Calculated properties

When δ-TiH2 in Fm-3m (no spin) is calculated with r2SCAN+rVV10, the V/N is 7.1 Å^3/atom. In experiments on TiH2 (Fm-3m), the volume is 7.42 Å³/atom (diffraction).

We ran r²SCAN on Ga1 H2 O4 Sc1 in Pm and found that its formation enthalpy is -2.24 eV per atom.

We ran r2SCAN+rVV10, against HSE06's band edges on P at the S position (P_S) in Al1 Cu1 S4 Zn2 in Pnma and found that its acceptor ionisation energy (EA − EV) is 1.02 eV and its min(ET − EV, EC − ET) for the deepest defect level is 1.02 eV.

We ran r²SCAN on B1 ZnO and found that its ionisation energy of a hydrogen-like donor is 5.70 meV, its donor Bohr radius is 51.3 Å and its effective static dielectric constant seen by a point charge is 24.9.

When Ca3 Li2 Rh7 (01-18) in R-3m is calculated with r²SCAN, the work function is 3.38 eV.

We ran r2SCAN+rVV10 on Au2 Na1 S4 Ta1 in I-42m and found that its net magnetic moment μ is 0.00 μ_B/atom.

When HfO2: polar orthorhombic HfO2 with 1 N and 3 H added, and 1 O removed, in charge state −1, structure 2386d2 is calculated with our DFT code (PBEsol), the energy referenced to the starting point is -0.97 eV.

When the (110) surface of CsCl-type LaAg in Pm-3m is calculated with GGA-PBE, the work function is 2.85 eV.

We ran r2SCAN+D4 on N1 O1 Pa1 in P4/nmm and found that its V/N is 13.1 Å^3/atom.

When the Si–NH–Si(NH) dimer functionalized with HO– (left) and –OCH₃ (right) at −2% applied strain is calculated with VASP (PBE, half hole), the O 1s CLS is -0.15 eV and the ΔBE(Si 2p, right atom) is 1.81 eV.

When Er2 Ni2 Sc1 in P4/mbm is calculated with r²SCAN (remark: 4f levels left out), the theoretical band-gap energy is 0.00 eV.

When BaInN in C2/m is calculated with a learned potential, which relaxed it where DFT didn't, the V (MLIP-relaxed) is 25.70 Å^3/atom, the MLIP formation energy of the MLIP-relaxed structure is -0.466 eV per atom and the energy above hull after MLIP-only relaxation is 78 meV per atom.

When the NV defect (q = −1) in 3C-SiC with one Sn atom in a back position and strain components of −0.5%, −0.5% and −0.5% is calculated with VASP (PBE), the D is 1565 MHz, the ¹³C Fermi contact term at C1 is 64.3 MHz and the anisotropic hyperfine constant b of ¹³C at C1 is 21.1 MHz.

When Os1 Re1 (001) in Pmma is calculated with r²SCAN, the surface energy σ is 3.20 J/m^2.

We ran r2SCAN+rVV10 on Ag4 Ba3 S5 in R-3m and found that its V/N is 25.1 Å^3/atom.

When H|Si2Ge1Si2|CH3 at −2.3% strain with 16.5×10¹² holes per cm² is calculated with VASP (PBE, rigid bands), the electric-field-induced band gap shift is -33 meV.

When cubic ReO₃ is calculated with r²SCAN, the formation enthalpy is -1.76 eV per atom. When it is measured, the formation enthalpy is -588.6 kJ/mol, or -1.525 eV/atom (Knudsen effusion with mass spectrometry).

We ran r2SCAN+rVV10 on Ag2 In1 Sc1 (111) in Fm-3m and found that its work function is 4.58 eV.

When F12 Pb1 Sb2 in P-1 is calculated with r2SCAN+rVV10, the V/N is 13.2 Å^3/atom.

When Ag2 Al1 Sc1 in Fm-3m is calculated with r2SCAN+rVV10, the V/N is 17.4 Å^3/atom. When it is measured, the volume is 17.68 Å³/atom (diffraction).

We ran r²SCAN on rhombohedral NaAsF6 in R-3 and found that its net magnetic moment μ is 0.00 μ_B/atom.

We ran HSE on B2 Cd1 O6 Pb1 in R-3 and found that its theoretical band-gap energy is 2.89 eV.

We ran our DFT code (r2SCAN) on Si, doped with 10^19.3 cm⁻³ B, grown at 1200 °C with 10^0 bar of hydrogen, annealed at 600 °C and found that its decimal logarithm of the hole number density per cubic centimetre is 19.30, its acceptor transition level relative to the VBM is 0.0274 eV, its log10 of the solubility limit in cm⁻³ is 20.15 and its supersaturation expressed as a chemical potential difference is -0.333 eV.

When Co1 Mg1 Si1 (001) in P4/nmm is calculated with RPBE, the H adsorption energy (RPBE) is -0.11 eV, the ΔE_CH₃* (RPBE) is 0.79 eV and the RPBE adsorption energy of H relative to that of CH₃ is -0.89 eV.

When Ca3NdNi4 in Pm is calculated with r²SCAN, the V/N is 21.8 Å^3/atom.

We ran r2SCAN+rVV10 on F8 Pb1 Th1 in P2₁2₁2 and found that its theoretical lowest direct bandgap is 2.24 eV.

We ran r²SCAN on Fe6 Ga3 Ge2 Mn3 in P4mm and found that its largest atomic magnetic moment is 3.17 Bohr magnetons, its magnetisation μ0M is 0.00 T, its magnitude of the spin polarisation of the Fermi-level density of states is 0.0 % and its energy change from FM to the most stable non-FM ordering is -9 meV per magnetic atom.

We ran r²SCAN on hexagonal Gd₂O₂S and found that its formation enthalpy is -3.42 eV per atom. Measurements on Gd2O2S (P-3m1) find a formation enthalpy of -1744 kJ/mol (powder, average of compiled experimental values).

We ran GGA-PBE on Cs1 Se6 Ta3 in P-62m and found that its formation enthalpy is -0.98 eV per atom.

We ran a fit to the RPA's screening (on r2SCAN's bands) on ordered Cs₀.₅Li₀.₅Cl in P4/nmm and found that its range-separation parameter of the model dielectric function is 1.24 Å⁻¹.

When Ni1 P1 Si3 (0001) in P-3m1 (NSP calculation) is calculated with r²SCAN, the work function is 5.42 eV.

We ran r²SCAN on Ca4 Se5 Sn1 in I4 and found that its hydrogenic acceptor binding energy is 39.75 meV, its effective acceptor Bohr radius aA is 8.0 Å and its effective static dielectric constant seen by a point charge is 20.7.